According to DFT (r2SCAN), FeCuZn6 in P4/mmm, tetragonal (remark: not the ground state; without LO-TO splitting) has an ω_max(Γ) of 228 cm^-1. At the DFT (LDA) level, half-Heusler TiRhSb in F-43m, cubic shows a formation energy from the elements of -0.86 eV per atom. At the MACE-MPA-0 (machine-learned potential) level, NaICl2 in P63/mmc shows an arithmetic mean of the Voigt and Reuss shear moduli of 3.87 GPa, an aggregate Young's modulus Y (VRH) of 10.50 GPa, an elastic modulus C11 of 11.91 GPa, an elastic modulus C12 of 3.85 GPa, an elastic modulus C13 of 11.37 GPa and an elastic modulus C33 of 71.26 GPa. At the DFT (r2SCAN) level, RbCuTe in P-6m2 shows a formation energy from the elements of -0.70 eV per atom. At the PET-OMat-S (machine-learned potential) level, Fe2CoIr6 in P-31m, trigonal ((0001) plane strained biaxially by +4.5%, remaining dimensions unchanged) (remark: without LO-TO splitting) shows an ω_max(Γ) of 249 cm^-1. According to hybrid DFT (HSE06), RuPt4 in I4/m, tetragonal has an average volume per atom of 14.7 Å^3/atom. According to SCAN, AlBAsSb in Pmm2, orthorhombic (+1% biaxial strain parallel to (001)) has a density of states within about 0.2 eV of the Fermi energy of 0.034 states/eV per atom, a strain energy of 1.906 meV per atom and an average in-plane stress (tensile positive) of 1.468 GPa. According to rVV10, LaHf2Ga2 in I4/mmm (remark: doubtful: it includes the strain energy of another functional's geometry) has a formation energy from the elements of -0.33 eV per atom. According to DFT (r2SCAN), Cs3K2AuSb2 in R-3m, rhombohedral (+1.2% biaxial strain parallel to (0001)) has a strain energy of 1.481 meV per atom and an average in-plane stress (tensile positive) of 0.466 GPa. Experiment gives unstrained MgTiO3 (R-3) a volume of 10.26 Å³/atom (diffraction). At the DFT-PBEsol level, LiNbO3-type MgTiO3 (under uniaxial strain of -1% in the [0001] direction) shows an average volume per atom of 10.1 Å^3/atom. At the DFT (r2SCAN) level, ordered Mg0.6Zn0.2Cd0.2 in Imm2, orthorhombic shows a lowest ω_opt(Γ) (< 0 if imaginary) of 37.57 cm^-1. At the DFT-PBEsol level, CsRbSrS2O8 in R3m, rhombohedral (constrained to the CsRbSrSe2O8 lattice) shows a lowest ω_opt(Γ) (< 0 if imaginary) of -54.99 cm^-1, an ε∞ (isotropic average) of 2.575, a zero-frequency electronic refractive index (directional average) of 1.605 and an optical anisotropy Δn (ne − no) of -0.021. According to hybrid DFT (HSE06), PbCd2S2Se in Cmc21 has an average volume per atom of 29.4 Å^3/atom. At the MACE-MPA-0 (machine-learned potential) level, Ca2ZnO3 in P-3m1 shows a lowest ω_opt(Γ) (< 0 if imaginary) of 87.21 cm^-1. According to DFT (r2SCAN), NiAs-type TiAs has a ρ0λ within the basal plane of 17.84 10⁻¹⁶ Ω m² and a ρ × λ parallel to the c axis of 9.020 10⁻¹⁶ Ω m². At the DFT-PBEsol level, PdNiF6 in R-3, rhombohedral shows a lowest ω_opt(Γ) (< 0 if imaginary) of 151.8 cm^-1. Experimentally, unstrained SrWO4 (I41/a) has a static permittivity of 8.6 (powder, microwave permittivity measurement). According to DFT-PBEsol, SrWO4 in I41/a, tetragonal (constrained to the BaWO4 lattice) has a low-frequency dielectric constant of 14.5. According to optB88-vdW, Ta3Pt in Pm-3n has a formation energy from the elements of -0.40 eV per atom. According to MACE-MPA-0 (machine-learned potential), Mg2LaGdSc4Pt4 in C2/m has a formation energy from the elements of -0.90 eV per atom. At the DFT-PBEsol level, Ru2Ir3Ag in P4/mmm, tetragonal shows a lowest ω_opt(Γ) (< 0 if imaginary) of 74.92 cm^-1. According to DFT (r2SCAN), HfV3CN2 in Imm2, orthorhombic has a density of states within about 0.2 eV of the Fermi energy of 0.599 states/eV per atom. Measurements on unstrained MnCo2Si (Fm-3m) find a saturation moment per atom of 1.225 μB. At the DFT-PBEsol level, full-Heusler MnCo2Si (+1% biaxial strain parallel to (001)) shows a net magnetization of 1.25 μ_B/atom. According to SCAN, LaSeCl in Pnma (on the lattice of LaTeCl) has a computed direct band gap of 2.052 eV. According to rVV10, ordered GaTe0.5Se0.5 in P-6m2, hexagonal (under uniaxial strain of +2.4% in the [11-20] direction) has a lowest ω_opt(Γ) (< 0 if imaginary) of 18.68 cm^-1.